DFT results

Formula, Symmetry, System, Method, Remark, Result, expt.
BaSrPdTiO6, F-43m, (311) surface, DFT-r2SCAN, -, γ_surf 1.4 J m-2, -
sudburyite (PdSb), "P6_3/mmc, #194", (10-10) facet, DFT-r2SCAN, -, workfunction 4.7 eV, -
Rh2Bi3I2, "R-3m, #166", -, r2SCAN+D4, -, volume per atom 30 Å³ per atom, -
Sr2YRuO6, P21/c, face: (1 1 0), DFT-r2SCAN, -, O₂ evolution overvoltage 0.59 V; ΔG_O* − ΔG_OH* 1.82 eV; OH* binding free energy ΔG_OH -0.05 eV, -
Ba3Pt4Zn4, "I-43m, #217", -, DFT-r2SCAN, -, formation energy -0.7 eV atom⁻¹, -
Sc6Pd7Al16, "Fm-3m, #225", -, DFT-r2SCAN, -, formation energy -0.8 eV atom⁻¹, -
BaBiInS4, "Pnma, #62", -, DFT-HSE06, -, calculated direct band gap 2.46 eV; calculated SOC-corrected band gap 1.80 eV, -
Fe2PtSi, "F-43m, #216", (111) facet, DFT-r2SCAN, -, γ_surf 1.8 J m-2, -
TlAg3F6, "P2_1/c, #14", -, DFT-HSE06, -, calculated band gap 1.8 eV, -
BeCN2, "Pnma, #62", -, DFT-r2SCAN, -, formation energy -0.6 eV atom⁻¹, -
CaHf(PO4)2, "Pnma, #62", -, "r2SCAN+U ΔSCF, scaled to measurement", -, estimated position of the lowest-energy 4f–5d absorption of trivalent cerium 3.83 eV, -
Sr2GaCrO6, "Fm-3m, #225", -, r2SCAN+U, -, compression modulus 182 GPa, -
Ac3CBi, "Pnma, #62", (011) facet, DFT-r2SCAN, -, γ_surf 0.6 J m-2, -
MgMnAl4Te8, "P-4, #81", -, DFT-r2SCAN, the magnetic order is undecided, net magnetization 0.4 Bohr magnetons per atom, -
Er2CoSbI2, "P3m1, #156", -, r2SCAN+rVV10, 4f levels left out, calculated band gap 0.8 eV, -
ScTi2Si6, Cmcm, -, DFT-r2SCAN, -, volume per atom 15 Å³ per atom, -
Fe3O4, "R-3m, #166", (001) facet, r2SCAN+U+rVV10, -, γ_surf 0.5 J m-2, -
La6AgBi5, "C2/m, #12", (131) facet, DFT-r2SCAN, -, workfunction 3.3 eV, -
L12 NbRu3, Pm-3m, (221) surface, DFT-r2SCAN, -, workfunction 4.3 eV, -
NaY3SiS7, "P6_3, #173", -, DFT-r2SCAN, -, net magnetization 0.0 Bohr magnetons per atom, -
Bi2Ge2S5, "P-3m1, #164", -, r2SCAN+rVV10, -, compression modulus 42 GPa, -
cubic perovskite CsCdBr3, Pm-3m, -, r2SCAN+rVV10, -, formation energy -1.5 eV atom⁻¹, "CsCdBr3 (P63/mmc): formation enthalpy -1.54 eV/atom (powder, 298.1 K, solution calorimetry)"
Ba3AlO3NHF, "Pnma, #62", (011) facet, band alignment in G0W0 (on r2SCAN's bands), about 1.3 eV more on a face of like energy, G0W0 ionization potential of the most stable surface 4.20 eV; depth of the G0W0 quasiparticle conduction band edge below the vacuum level -1.42 eV, -
Li6MgTe4, "Cmcm, #63", "gap: HSE06, wavelength: 589, thickness: 500", r2SCAN+rVV10 with independent particles and HSE06's gap, -, spread in the absorption edge across light polarizations 0.03 eV; α at λ = 589 nm 0.00 per μm; maximum theoretical power conversion efficiency (PCE) of a solar absorber layer 500 nm thick 0.6 %; independent-particle electronic dielectric constant 4.82; Abbe number 14.6, -
Sr16AuTi6TaO32, P4/mmm, -, DFT-r2SCAN, -, formation energy -3.1 eV atom⁻¹, -
SrCa2SnTe4, R-3m, -, "the study of doping limits (r2SCAN+rVV10, against HSE06's band edges)", -, E_pin(p-type) − E_VBM -0.35 eV; E_CBM − E_pin for n-type doping 0.62 eV, -
Ba8Hf3Sb4O24, "Cmmm, #65", (130) facet, DFT-r2SCAN, -, γ_surf 1.2 J m-2, -
CrZr15O7N17, P1, (111) surface, DFT-r2SCAN, may be polar, γ_surf 1.4 J m-2, -
NaSr15Ir8Ta8O48, "P1, #1", -, DFT-r2SCAN, -, largest atom-resolved magnetic moment 0.36 Bohr magnetons; saturation magnetisation μ_0M_s 0.00 T; magnetic energy difference ΔE = E_other − EFM (lowest-energy other order) -2 meV per magnetic atom, -
TiO2, Pbca, -, DFT-r2SCAN, -, shear modulus of elasticity 108 GPa; Young's modulus E 275 GPa, "TiO2 (phase not stated): Young's modulus 283 GPa (298 K, isotropic average from single-crystal elastic constants); TiO2 (tetragonal): shear modulus 113 GPa (polycrystal, 293 K)"
CsSe3S3, "P-1, #2", -, DFT-HSE06, -, calculated band gap 2.0 eV, -
Cd15Ga16GeO16N16, "P1, #1", -, DFT-HSE06, -, net magnetization 0.0 Bohr magnetons per atom, -